{"compound": "Be7Al2C2N4", "space_group": "R-3c", "method": "r2SCAN", "bulk elastic modulus [GPa]": 205}
{"compound": "GaAsO4", "space_group": "P2/c", "system": "(101) surface", "method": "r2SCAN+rVV10", "ionization potential (semilocal DFT) [eV]": 8.53, "EA (semi-local DFT) [eV]": 4.54}
{"compound": "(0001)-oriented hexagonal Ta₃AsS₆ surface", "space_group": "P6₃22", "method": "r2SCAN+rVV10", "γ_surf [J m-2]": 0.26}
{"compound": "Ti6O", "space_group": "P-31c", "method": "r2SCAN", "net magnetization [μB per atom]": 0.00}
{"compound": "orthorhombic CaAg₉Au₁₇", "space_group": "Imm2", "system": "dilute Ca impurity", "method": "r2SCAN", "remark": "with the Ca on Ag", "impurity solution enthalpy [eV]": -1.77, "E_sol(dopant) at the solubility limit [eV]": 0.70, "impurity relaxation volume Ω_rel [Å3]": 7.7, "solute-vacancy binding energy [eV]": 0.29}
{"compound": "Ba10CuB5N12", "space_group": "P42/mnm", "system": "(100) surface", "method": "r2SCAN", "γ_surf [J m-2]": 0.70}
{"compound": "rhombohedral Ba₃SnSeS₃", "space_group": "R3m", "method": "r2SCAN", "formation enthalpy [eV atom⁻¹]": -1.94}
{"compound": "(113)-oriented tetragonal W₄Ni₂Rh₃Ir₇ surface", "space_group": "P4̄m2", "system": "nonmagnetic calculation", "method": "r2SCAN", "γ_surf [J m-2]": 2.76}
{"compound": "(AsH3)(As4S4)", "space_group": "P1", "method": "DD-RSH-CAM with spin-orbit coupling", "calculated DD-RSH-CAM direct–fundamental gap difference E_g,dir − E_g [eV]": 0.27}
{"compound": "TlIn3P4", "space_group": "P-43m", "method": "HSE06", "calculated energy band gap [eV]": 0.91}
{"compound": "rhombohedral GaTe", "space_group": "R3m", "measured": "GaTe (C2/m): formation enthalpy -78.8 kJ/mol (298 K, calorimetry)", "method": "r2SCAN+rVV10", "formation enthalpy [eV atom⁻¹]": -0.41}
{"compound": "trigonal MgHf₂", "space_group": "P3̄m1", "method": "r2SCAN", "formation enthalpy [eV atom⁻¹]": 0.03}
{"compound": "(510)-oriented orthorhombic CuAl₃PN₅ surface", "space_group": "C222₁", "method": "r2SCAN+rVV10", "γ_surf [J m-2]": 2.71}
{"compound": "Pr2CoSi", "space_group": "R3m", "method": "r2SCAN+rVV10", "formation enthalpy [eV atom⁻¹]": -0.38}
{"compound": "RaSmCdPSe2", "space_group": "Cmcm", "system": "elements: metals", "method": "r2SCAN+rVV10", "minimum anti-site pair energy [eV]": 2.38}
{"compound": "monoclinic Rb₂Os₂O₉", "space_group": "C2/m", "method": "r2SCAN", "weight fraction released as O₂ in the first step [%]": 0.8}
{"compound": "ScWO5", "space_group": "C2/c", "method": "r2SCAN+U", "formation enthalpy [eV atom⁻¹]": -2.47}
{"compound": "hexagonal Pa₂Ni₉P", "space_group": "P6̄m2", "method": "r2SCAN", "remark": "the magnetic order is undecided", "max. atomic moment [Bohr magnetons]": 0.16, "magnetic polarization J [T]": 0.06, "magnitude of the spin polarisation P at the Fermi energy [%]": 26, "magnetic energy difference ΔE = E_other − E_FM (lowest-energy other order) [meV per magnetic atom]": 1}
{"compound": "orthorhombic Ba₄MgHf₃O₁₁", "space_group": "Pmmm", "method": "r2SCAN", "V/N [Å³ per atom]": 15.1}
{"compound": "cubic RhAgHgSn", "space_group": "F4̄3m", "method": "r2SCAN+rVV10", "V/N [Å³ per atom]": 17.9}
{"compound": "tetragonal CdAl₄As₄Te", "space_group": "I4̄", "method": "r2SCAN+rVV10", "shear modulus [GPa]": 34, "elastic modulus [GPa]": 88}
{"compound": "Ag3PO4", "space_group": "P-43n", "measured": "volume 13.68 Å³/atom (diffraction)", "method": "r2SCANh", "V/N [Å³ per atom]": 13.6}
{"compound": "(0001)-oriented CdI2-type ZrTe₂ surface", "method": "r2SCAN+rVV10", "electron work function [eV]": 5.04}
{"compound": "monoclinic LaBiO₄", "space_group": "C2/c", "method": "HSE06", "calculated energy band gap [eV]": 2.46}